First-principles data

Q: What does rev-vdW-DF2 give for Hf3SSeTe4 (P3m1) (+0.8% (0001) biaxial strain)?
A: The average DOS within approximately ±0.2 eV of the Fermi level is 0.230 states/eV per atom, the strain energy is 0.882 meV/atom and the mean in-plane stress σ_∥ (positive = tensile) is 0.696 GPa.

Q: What does HSE06 give for W3Pd2 (I4/mmm) (+3% biaxial (110) strain at constant perpendicular cell length)?
A: The average DOS within approximately ±0.2 eV of the Fermi level is 0.592 states/eV per atom, the strain energy is 45.56 meV/atom and the mean in-plane stress σ_∥ (positive = tensile) is 14.84 GPa.

Q: What does mBEEF give for MgCuZn2Se4 (I-42m)?
A: The average DOS within approximately ±0.2 eV of the Fermi level is 0.683 states/eV per atom.

Task: estimate the WC result for MgLuCu2 (Fm-3m).
Answer: average DOS within approximately ±0.2 eV of the Fermi level 0.682 states/eV per atom and ⟨v_F⟩ 5.351 10⁵ m/s

Task: estimate the LDA result for hafnium nitride (P-62m) (-3% (0001) biaxial strain) (remark: doubtful: the average over energy may be far from the value at the Fermi level itself, and can even change the other way).
Answer: average DOS within approximately ±0.2 eV of the Fermi level 0.516 states/eV per atom

Task: estimate the HSE06 result for an atomically thin sheet of TaMoS2Se2.
Answer: average DOS within approximately ±0.2 eV of the Fermi level 0.255 states/eV per atom

Q: What does optB88-vdW give for Mg2N (R-3m)?
A: The average DOS within approximately ±0.2 eV of the Fermi level is 0.275 states/eV per atom and the ⟨v_F⟩ is 5.643 10⁵ m/s.

Q: What does r²SCAN give for U2Rh2Sn (P4/mbm) (+4.5% biaxial strain in the (001) plane, other dimensions held)?
A: The average DOS within approximately ±0.2 eV of the Fermi level is 1.158 states/eV per atom, the spin polarization P close to the Fermi level is 52.02 % and the maximum atom-resolved spin moment is 1.993 μB.
In the lab, unstrained U2Rh2Sn (P4/mbm) shows an ordered moment of 0.53 μB (for U).

Task: estimate the vdW-DF3-opt1 result for Ta2Au3 (I4/mmm) (uniaxially strained by +1% along [100]).
Answer: average DOS within approximately ±0.2 eV of the Fermi level 0.612 states/eV per atom

Task: estimate the WC result for Mo3Rh4Co (Cmm2).
Answer: average DOS within approximately ±0.2 eV of the Fermi level 1.098 states/eV per atom

Q: What does GGA-PBEsol give for Cr4BC (I422) (+1.6% biaxial (001) strain at constant perpendicular cell length)?
A: The average DOS within approximately ±0.2 eV of the Fermi level is 0.881 states/eV per atom, the strain energy is 10.77 meV/atom and the mean in-plane stress σ_∥ (positive = tensile) is 11.76 GPa.

Task: estimate the OFR2 result for HfTa2Fe3 (P4/mmm).
Answer: average DOS within approximately ±0.2 eV of the Fermi level 0.674 states/eV per atom, spin polarization P close to the Fermi level 68.06 % and maximum atom-resolved spin moment 1.141 μB